First-principles data

Crystal	Symmetry	Case	Functional	Result	observed
SrTl2	#194	-	r2SCAN, from the optical spectrum	intraband plasma frequency 2.65 eV	-
LuGaSiO5	#55	-	r²SCAN	effective mass of electrons 0.51 m_0	-
KB5C	#62	-	HSE06	theoretical direct band gap 1.88 eV	-
Sm2VO4(PO4)	#12	-	r²SCAN	formation energy -3.3 eV per atom	-
CsTaTe3	#194	-	r²SCAN	net magnetic moment μ 0.0 μB per atom	-
BiBO3	R3	-	HSE06	net magnetic moment μ 0.0 μB per atom	-
TmHg	Pm-3m	-	PBEsol, at 300 K with vibrations	V(300 K) from PBEsol including phonons 23.80 Å³ per atom	volume = 23.96 Å³/atom (diffraction)
Au3NbTe4	#215	temperature: 300, carriers: electrons, doping: 19	r²SCAN	AMSET-calculated n-type mobility at 300 K along the axis with the second-highest mobility 36 cm² V⁻¹ s⁻¹; POP share of the total electron scattering rate at 300 K (pure crystal) 82 %; intrinsic electron–polar-phonon scattering rate at 300 K 31.7 per ps; electron mobility at n = 10¹⁹ cm⁻³ and 300 K (AMSET) 22 cm² V⁻¹ s⁻¹; AMSET n-type conductivity at 300 K for n = 10¹⁹ cm⁻³ 35 S/cm; electron deformation potential 1.5 eV	-
LiMgH3	R3	-	r2SCAN, of the electrons alone, at long wavelengths	refractive index (RI) 1.904; Δn 0.008	-
HgSn2Br6	#12	-	r2SCAN+rVV10	density 5.73 g/cm^3; energy relative to competing phases 6 meV atom⁻¹; cohesive energy (E_coh) 2.57 eV per atom	-
CsF5	#44	-	HSE06	theoretical direct band gap 4.48 eV	-
Tl2Ge2Te3	#5	-	r2SCAN, of the electrons alone, at long wavelengths	Δn 1.530; refractive index (RI) 4.860	-
Li2Tm3PS4	R3m	temperature: 300	Boltzmann equation in r2SCAN	lattice thermal conductivity (κ_xx + κ_yy + κ_zz)/3 at 300 K (r2SCAN, BTE) 6.20 W/m-K; mean phonon Γ/ω (r2SCAN, 300 K) 2.2 %; fraction of the phonon thermal conductivity carried by interband tunneling at 300 K (r2SCAN BTE) 2 %	-
K2ZrP2	#72	-	r2SCAN+rVV10	dn_avg/dP 23.97 10⁻³ per GPa; highest photoelastic stress coefficient 91.1 per TPa; maximum acousto-optic figure of merit M_2 for longitudinal waves 62.42 10⁻¹⁵ s³/kg; maximum Brillouin figure of merit n⁷p²/(ρv) 2751.1 10⁻⁹ m² s/kg	-
HfBe2	#194	-	isotropic Eliashberg theory in PBEsol	T_c (isotropic Migdal–Eliashberg) 0.0 K	-
Ti2NbO2N3	C2/m	-	r²SCAN	ε_inf 9.04; frequency of the softest optical mode at the Brillouin-zone center 122 cm-1; maximum phonon frequency ω_max at Γ (with NAC) 849 cm-1; lowest polar transverse optical phonon frequency ω_TO 122 cm-1; birefringence in the static limit 3.05	-